Computed values

We ran r²SCAN on MoZr$_{5}$ (space group C2/m, no. 12) and found that its theoretical electronic band gap is 0.00 eV.
We ran r2SCAN+DMFT at 600 K on MoN$_{2}$Zr (space group Pnma, no. 62) (double counting: following, bands: r2scan, kelvin: 600) and found that its smaller of the magnetic-ion shares of the valence and conduction band edge states in DMFT, taken as 0 when no gap exists or a wide band sets it is 0.00 %.
Experiment gives HfMn2 (P63/mmc) a volume of 14.79 Å³/atom (diffraction). We ran r²SCAN on HfMn$_{2}$ (space group P6$_{3}$/mmc, no. 194) and found that its V/N is 15.8 Å³ per atom.
When CaFeC (space group P4/nmm) is calculated with r2SCAN with spin-orbit coupling, self-consistent, the self-consistent r2SCAN magnetocrystalline anisotropy constant K is -0.12 MJ/m³ and the E$_{MCA}$ per magnetic atom (self-consistent r2SCAN+SOC) is -0.0361 meV.
When B$_{4}$Fe$_{4}$Pr (space group P4$_{2}$/n, no. 86) is calculated with r²SCAN, the critical shear strain γ$_{c}$ at peak stress is 30 % and the ideal strength τ$_{max}$ for (001)[100] shear is 19.2 GPa.
We ran r²SCAN on scandium monoxide (ScO) (space group Pmmn, no. 59) and found that its V/N is 14.4 Å³ per atom.
When RbZnBi (space group P63/mmc) is calculated with MS2, the V/N is 35.4 Å³ per atom.
We ran r2SCAN+rVV10 on ordered WTe$_{0.5}$Se$_{1.5}$ (space group P3m1, no. 156) and found that its E$_{f}$ is -0.46 eV atom⁻¹.